formula, symmetry, system, method, remark, result, measured
Ag7 Sn1, "Fm3̄m, cubic", +0.5% biaxial strain in the (111) plane, GFN1-xTB (tight binding), -, lowest zone-centre optic mode frequency (negative when imaginary) 68.26 cm^-1, -
Bi2 Ge1 Se4, "R3̄m, rhombohedral", at 1.5 GPa, r²SCAN+rVV10, -, lowest zone-centre optic mode frequency (negative when imaginary) 34.70 cm^-1, -
Sb2Te3, P21/m, -, r2SCAN, -, lowest zone-centre optic mode frequency (negative when imaginary) 33.40 cm^-1, -
CuGa3P2Se2, P-4m2, -, AM05, -, lowest zone-centre optic mode frequency (negative when imaginary) 56.21 cm^-1, -
Nb4 Rh4 Sb1 Sn3, "P4̄3m, cubic", on the lattice of Nb4Rh4Bi3Sb, MACE-MPA-0 (machine-learned potential), -, lowest zone-centre optic mode frequency (negative when imaginary) 99.84 cm^-1, -
Ca2 Co3 Fe1 P2 Si2, "C2, monoclinic", "+2.4% biaxial strain in the (001) plane, other dimensions held", PET-MAD-S 1.6 (machine-learned potential), -, lowest zone-centre optic mode frequency (negative when imaginary) 157.0 cm^-1, -
Se4 Ti1 Zr1, "P3̄m1, trigonal", -, HSE06+D3(BJ), -, lowest zone-centre optic mode frequency (negative when imaginary) 37.35 cm^-1, -
Al1 Cu1 Te2, "R3̄m, rhombohedral", -, PBEsol, -, lowest zone-centre optic mode frequency (negative when imaginary) 57.54 cm^-1; e-ph resistivity at 300 K (I ∥ ab) 47.90 μΩ-cm; phonon contribution to the c-axis resistivity at 300 K 40.28 μΩ-cm; λ 0.880; 300 K electron mean free path 3.323 nm, -
Ir1 Mo3, "Pm3̄n, cubic", +1% uniaxial strain along [111], HSE06, -, lowest zone-centre optic mode frequency (negative when imaginary) 74.38 cm^-1, -
AlGaN2, R3m, -, PBEsol, -, "lowest zone-centre optic mode frequency (negative when imaginary) 112.9 cm^-1; orientationally averaged electronic relative permittivity ε_r,∞ 5.225; isotropically averaged refractive index n(λ → ∞) 2.286; birefringence n_∥ − n_⊥ relative to the optic axis -0.008", "Al0.5Ga0.5N (alloy, P63mc): electronic permittivity 4.4 (film, in the basal plane, infrared ellipsometry)"
Mo1 Ta8 W3, "Immm, orthorhombic", -, PBEsol, -, lowest zone-centre optic mode frequency (negative when imaginary) 103.3 cm^-1, -
SnSiSSe3, P3m1, -, r²SCAN+D3(BJ), -, lowest zone-centre optic mode frequency (negative when imaginary) 24.95 cm^-1, -
Ge1 Ti1 W1, "P4/nmm, tetragonal", -, HSE06, -, lowest zone-centre optic mode frequency (negative when imaginary) 39.94 cm^-1, -
C1 O2, "R3̄m, rhombohedral", -, PBEsol+D3(BJ), -, lowest zone-centre optic mode frequency (negative when imaginary) 157.5 cm^-1, -
Au2 Cs1 F3, "Immm, orthorhombic", on the lattice of CsAg2F3, PBEsol, -, lowest zone-centre optic mode frequency (negative when imaginary) -70.11 cm^-1, -
Mn1 Te4 Ti1, "P3̄m1, trigonal", +0.75% shear strain between [11-20] and [0001], rVV10, -, lowest zone-centre optic mode frequency (negative when imaginary) 23.87 cm^-1, -
Au1 Fe1 Pd2, "P4/mmm, tetragonal", -, HSE06, doubtful: it relaxed to a cell whose proportions differ from the given one's by over 8%, lowest zone-centre optic mode frequency (negative when imaginary) 90.83 cm^-1, -
Ag2 Ba1 Rh1, "R3̄m, rhombohedral", -, PBEsol, -, lowest zone-centre optic mode frequency (negative when imaginary) 51.07 cm^-1, -
Cd2 Mg2 Te5 Zn1, "R3m, rhombohedral", -, PBEsol, -, lowest zone-centre optic mode frequency (negative when imaginary) 20.25 cm^-1, -
ScRhPdCd, F-43m, on the lattice of ScRhNiCd, r2SCAN, -, lowest zone-centre optic mode frequency (negative when imaginary) 157.2 cm^-1, -
Nb1 S1, "P6̄m2, hexagonal", -2% biaxial strain in the (10-10) plane, SevenNet-0 (machine-learned potential), -, lowest zone-centre optic mode frequency (negative when imaginary) 228.2 cm^-1, -
O3 Sr1, "Aea2, orthorhombic", -, r²SCAN+D4, -, "lowest zone-centre optic mode frequency (negative when imaginary) 63.38 cm^-1; orientationally averaged electronic relative permittivity ε_r,∞ 2.869; isotropically averaged refractive index n(λ → ∞) 1.694", -
N1 Sc1 Zr2, "Cmmm, orthorhombic", -, PET-MAD-S 1.6 (machine-learned potential), -, lowest zone-centre optic mode frequency (negative when imaginary) 148.8 cm^-1, -
Cl6 K2 Pb1, "P3̄m1, trigonal", -, HSE06, -, lowest zone-centre optic mode frequency (negative when imaginary) -48.89 cm^-1, -